Calculations on GeSi2O6 (space group C2) with DFT (LDA) yield a calculated electronic band gap of 5.20 eV.
Calculations on TaN (space group P-6m2) (on the lattice of VN) with DFT-PBE yield a DOS within ~0.2 eV of E_F of 0.078 states/eV per atom, a Hill-averaged shear modulus G_H of 400.8 GPa, a VRH-averaged elastic modulus E of 1039 GPa, an elastic constant C11 of 1234 GPa, an elastic constant C12 of 661.9 GPa and an elastic constant C13 of 554.3 GPa. In the lab, unstrained TaN (hcp) shows a Young's modulus of 575.6 GPa.
With DFT-PBE, we obtain for Si5C4Ge (space group Cm) (-0.5% uniaxial strain along [100]) a DOS within ~0.2 eV of E_F of 0.095 states/eV per atom, an E(ε) − E(0) of 0.318 meV atom⁻¹ and an applied uniaxial stress (σ > 0 for tension) of -1.748 GPa.
With MACE-MPA-0 (machine-learned potential), we obtain for Ba8P4OH2 (space group I4/mmm) (remark: without LO-TO splitting) a top zone-centre optical mode of 999 cm-1.
With EAM (force field), we obtain for Fe2Co3Pt3 (space group P-4m2) (biaxial ε_∥ = -0.8%, (001) plane) a mean atomic volume of 12.3 Å^3/atom.
With rSCAN, we obtain for MnAu (space group C2/m) (-1.5% (100) biaxial strain, out-of-plane dimension fixed) a calculated electronic band gap of 0.00 eV. As measured, unstrained MnAu (phase not stated) has a band gap of 0 eV (metallic, no gap).
With DFT-PBEsol, we obtain for BiSbSe3 (space group R3m) (remark: doubtful: the gap is so narrow that the bands may be crossed or inverted) a calculated electronic band gap of 0.08 eV.
With PBE+U, we obtain for MnNi7O12 (space group Im-3) an E_f of -0.94 eV per atom.
With PBE+D3(BJ), we obtain for Janus SnSSe (space group P3m1) a mean atomic volume of 24.0 Å^3/atom.
Calculations on gallium vanadate (GaVO4) (space group I-4m2) with PBE0 yield a calculated electronic band gap of 2.17 eV.
Calculations on Sn2GeSiO8 (space group Pmmm) with DFT-PBE yield an E_f of -1.71 eV per atom.
With DFT-PBE, we obtain for Hf5ZrN6 (space group C2/m) (biaxial ε_∥ = -2%, (001) plane) a DOS within ~0.4 eV of E_F of 0.286 states/eV per atom.
Calculations on PtMn2 (space group Immm) with DFT-PBE (remark: not the ground state) yield a mean atomic volume of 14.9 Å^3/atom.
Calculations on GaAl4As5 (space group Imm2) with GFN1-xTB (tight binding) yield a Hill-averaged shear modulus G_H of 28.22 GPa, a VRH-averaged elastic modulus E of 73.90 GPa, a VRH Poisson's ratio of 0.309, a Vickers hardness predicted by an empirical model of 4.261 GPa, a polycrystalline longitudinal sound velocity of 4.967 km/s and a speed of sound (shear waves, polycrystal) of 2.610 km/s.
With CHGNet 0.3.0 (machine-learned potential), we obtain for La2FeAlO6 (space group P4/mmm) (at 10 gigapascals) a mean atomic volume of 11.1 Å^3/atom.
Calculations on Al3PAs2 (space group I-4m2) with PET-OMat-S (machine-learned potential) yield a Hill-averaged shear modulus G_H of 41.43 GPa, a VRH-averaged elastic modulus E of 104.2 GPa, an elastic constant C11 of 135.5 GPa, an elastic constant C12 of 27.56 GPa, an elastic constant C13 of 52.65 GPa and an elastic constant C33 of 109.6 GPa.
With DFT (LDA), we obtain for PtPdTe2S2 (space group Pm) (biaxial ε_∥ = +1.6%, (001) plane) a calculated electronic band gap of 0.00 eV.
Calculations on HfZrSnSe6 (space group P3m1) with r2SCAN+D3(BJ) yield a directional harmonic mean hole mass ⟨1/m_h*⟩⁻¹ of 0.303 m0.
Calculations on ScGa2AlN4 (space group Pm) (+2% uniaxial strain along [010]) with DFT-HSE06 (remark: doubtful: the k-points may have missed a band edge, or a crossing of bands) yield a calculated electronic band gap of 3.82 eV.
With MACE-MPA-0 (machine-learned potential), we obtain for Ta2W2Mo (space group Fmm2) (under uniaxial strain of -1.6% in the [001] direction) an E(ε) − E(0) of 3.500 meV atom⁻¹ and an applied uniaxial stress (σ > 0 for tension) of -4.178 GPa.
Calculations on hafnium silicate (HfSiO4) (space group P-4m2) with DFT-PBE yield a mean atomic volume of 10.4 Å^3/atom. In the lab, HfSiO4 (I41/amd) shows a volume of 10.73 Å³/atom (diffraction).
Calculations on CuPt-ordered Ga2PAs (space group R3m) with PBE+D4 yield a mean atomic volume of 21.5 Å^3/atom.
Calculations on YLuO3 (space group R32) with DFT-PBE yield an electron band mass of 0.43 m0.
Calculations on VTiC2 (space group P4/mmm) with DFT-PBE yield a θ_D from the mean sound velocity of 951.2 K.
With DFT-PBEsol, we obtain for TiBiFe2O6 (space group R3) (+2% (0001) biaxial strain, out-of-plane dimension fixed) a mean nearest-neighbour distance of 2.005 Å, a d_min(Fe–first shell) of 1.971 Å and a distance from iron to the furthest atom in its first coordination sphere of 2.224 Å.
With DFT (LDA), we obtain for W2Mo (space group Cmme) (+2.4% biaxial strain in the (001) plane) a calculated electronic band gap of 0.00 eV.
Calculations on Ca3RhFeO6 (space group R-3c) with PBE+U yield a maximum spin magnetic moment on a single atom of 4.190 Bohr magnetons.
Calculations on Al4P3N (space group Amm2) with DFT-PBE yield a mean atomic volume of 17.9 Å^3/atom.
With DFT (LDA), we obtain for AlB3N2As2 (space group Pmm2) (at 2 gigapascals) an electron band mass of 0.41 m0.
With PET-OMAD-S (machine-learned potential), we obtain for SnSi2O6 (space group C2) (+5.4% [001]/[010] shear strain) an E(ε) − E(0) of 3.057 meV atom⁻¹ and a shear stress τ of 1.243 GPa.
With DFT-PBEsol, we obtain for HfZrO4 (space group P-4m2) a lowest q = 0 optical phonon frequency ν_opt (minus sign if imaginary) of 98.33 cm-1, a one-third of the trace of the high-frequency dielectric tensor of 5.365, a n_avg (long-wavelength limit, mean over directions) of 2.316 and a n_e − n_o of -0.115.
With MACE-MPA-0 (machine-learned potential), we obtain for a sheet of NbMoSe4 an E_f of -0.77 eV per atom.